Simulation summary

Compound, Symmetry, System, Theory, Remark, Result, lab value
tetragonal Al2 Ga1 N4 Sc1, I-4, -, PET-OMat-S (machine-learned potential), -, elastic modulus C44 110.7 GPa; VRH Poisson's ratio 0.295; polycrystalline longitudinal sound velocity 8.325 km/s; polycrystalline transverse sound velocity 4.493 km/s; elastic Debye temperature θD 654.4 K, -
rock-salt CdTe, Fm-3m, -, PBEsol, without LO-TO splitting, highest optical phonon frequency at Γ 86 cm-1, CdTe (F-43m): highest zone-centre phonon = 141 cm⁻¹ (Raman scattering)
rhombohedral As1 B1 Ga1 Sb1, R3m, under biaxial strain of +0.8% in the (0001) plane, HSE06@PBE, -, computed band-gap energy 1.3 eV, -
tetragonal N2 Sr2 Zn1, I4/mmm, "+2.25% equibiaxial strain in (001), other strain components zero", HSE06@PBE, -, "computed direct gap Eg,dir 1.729 eV", -